Computed values

* CaHfO6PbTi (space group No. 82): RPBE (remark: doubtful: it includes the strain energy of another functional's geometry) ΔH_mix relative to CaPbTi2O6 (I-42m) and CaPbHf2O6 (I-42m) 6.290 meV/atom
* NiAl (nickel monoaluminide) (space group No. 166), (0001) biaxial strain ε = +1.6% (a {111} plane of the underlying cubic structure): DFT (LDA) density of states within about 0.4 eV of the Fermi energy 0.490 states/eV per atom
* ordered W0.5Mo0.5O2 (space group No. 65), (010) surface, 7.0 Å thick film: DFT-PBE theoretical band gap 0.00 eV
* tetragonal hafnium oxide: SevenNet-l3i5 (machine-learned potential) mean atomic volume 11.3 Å3/atom; vs experiment: HfO2 (P21/c): volume = 11.53 Å³/atom (diffraction)
* Ta3Nb (space group Cmmm), (010) surface, 4.7 Å film: DFT-PBE density of states within about 0.2 eV of the Fermi energy 1.361 states/eV per atom
* MoNbSe8W2 (space group No. 25), neutral vacancy on the tungsten sublattice (site 2 of 2), 24-atom simulation cell, with respect to the elemental phases: rSCAN (remark: doubtful: it includes the strain energy of another functional's geometry) formation energy 4.91 eV
* NiPd (space group No. 187): DFT-PBEsol density of states within about 0.2 eV of the Fermi energy 1.946 states/eV per atom, Fermi velocity averaged over the Fermi surface 2.166 10⁵ m/s, spin polarisation near the Fermi level -81.63 %, Voigt–Reuss–Hill shear modulus 64.36 GPa, Young's modulus (Voigt–Reuss–Hill average) 174.9 GPa, elastic stiffness c11 297.6 GPa
* Ge3PbTe4 (space group No. 8), neutral germanium-on-tellurium antisite (site 3 of 3), calculated in a cell of 24 atoms: DFT-PBEsol average outward breathing displacement of the defect's nearest neighbours -0.230 Å, largest displacement magnitude among host-lattice atoms 0.301 Å
* TiW (space group No. 65): DFT-PBEsol heat of formation -0.03 eV atom⁻¹
* Al2LuO6Sc (space group No. 164), fluorine at the oxygen position (site 1 of 3), 1 in every 18 substituted: DFT-PBE (remark: doubtful: the moment doesn't fit the electron count, so bands are partly filled on this k-mesh) net μ_spin per cell 0.875 Bohr magnetons, maximum local spin moment 0.149 Bohr magnetons
* Ba2MnSb4Ti (space group No. 119): PET-OMat-S (machine-learned potential) mean atomic volume 31.0 Å3/atom
* ZnSiPAs (space group R3m): MS2 density of states within about 0.2 eV of the Fermi energy 0.232 states/eV per atom, Fermi velocity averaged over the Fermi surface 4.245 10⁵ m/s
* beta-silicon nitride, (0001) surface, 4.4 Å thick film: r2SCAN+D3(BJ) VBM depth below vacuum 6.00 eV
* C3Ge4Sn3 (space group No. 8): MACE-MPA-0 (machine-learned potential) heat of formation 0.57 eV atom⁻¹
* ordered InP0.6As0.4 (space group No. 8): PET-OMat-S (machine-learned potential) K0 54 GPa
* Al2CNTi4 (space group No. 164), (10-10) surface, 10.4 Å thick film: DFT (LDA) (remark: doubtful: it includes the strain energy of another functional's geometry) surface energy 3.00 J/m²
* InNa5S2Se2 (space group No. 4): MACE-MPA-0 (machine-learned potential) Voigt–Reuss–Hill shear modulus 9.33 GPa, Young's modulus (Voigt–Reuss–Hill average) 24.55 GPa, maximum zone-centre vibrational frequency of the computational cell 277.9 1/cm, ΔH_mix relative to Na5InS4 (P21/m) and Na5InSe4 (P21/m) 0.309 meV/atom, Poisson's ratio from the Hill-averaged bulk and shear moduli 0.316, isotropic aggregate VP 3.450 km s⁻¹
* Mo2Nb (space group No. 69), (010) surface, 4.5 Å thick film: DFT-PBE (remark: doubtful: it includes the strain energy of another functional's geometry) surface energy 2.55 J/m²
* PbS (lead sulfide), neutral vacancy on the sulfur sublattice in a sheet, calculated in a cell of 36 atoms: DFT (LDA) thickness between the outermost atoms 2.931 Å, average outward breathing displacement of the defect's nearest neighbours -0.146 Å, largest displacement magnitude among host-lattice atoms 0.300 Å
* Al2LaO6Y (space group No. 155), neutral vacancy on the aluminum sublattice, calculated in a cell of 40 atoms: DFT-PBEsol average outward breathing displacement of the defect's nearest neighbours 0.119 Å, largest displacement magnitude among host-lattice atoms 0.566 Å
* SnPb3 (space group P3m1): PET-OMAD-S (machine-learned potential) elastic stiffness c44 8.97 GPa, maximum zone-centre vibrational frequency of the computational cell 138.3 1/cm
* ordered Sn0.5Si0.5O2 (space group No. 82), (100) surface, 5.3 Å thick film: r2SCAN+D3(BJ) electron affinity χ 5.07 eV
* F4NiPt (space group No. 65): DFT-PBEsol length of lattice vector a 6.853 Å, unit cell dimension b 7.101 Å, c 3.104 Å
* Ta2O5 (tantalum pentoxide) (space group No. 65), (010) surface, 13.0 Å thick film: PW91 electron affinity χ 4.65 eV; vs experiment: Ta2O5 (phase not stated): electron affinity = 3.3 eV